When Ti3CuAl2 (P2/m) is calculated with DFT (r2SCAN), the cell length a is 4.853 Å, the b-axis length is 5.509 Å and the c-axis length is 6.890 Å.
When Ba substituting for Ca in CaY3 (P63/mmc) (1 in 6) is calculated with DFT (r2SCAN), the cell length a is 7.473 Å, the c-axis length is 5.848 Å, the average distance from the dopant site to its 12 nearest neighbors is 3.735 Å and the ΔV_atom/V_atom is 1.248 %.
We ran DFT (r2SCAN) on hafnium replacing palladium (Hf_Pd) (site 1 of 3) in palladium monoselenide (PdSe) (P42/m) (1 out of 16) and found that its cell length a is 6.815 Å, its c-axis length is 6.983 Å, its average distance from the dopant site to its 4 nearest neighbors is 2.662 Å and its ΔV_atom/V_atom is 1.104 %.
When A15 Nb3Pt (Pm-3n) is calculated with DFT (r2SCAN), the cell length a is 5.168 Å, the ρ is 11.40 g/cc, the average nearest-neighbor distance ⟨dNN⟩ is 2.660 Å and the average nearest-neighbor distance around Nb (CN = 14) is 3.003 Å. In the lab, it shows a = 5.155 Å and a density of 11.5 g/cm³.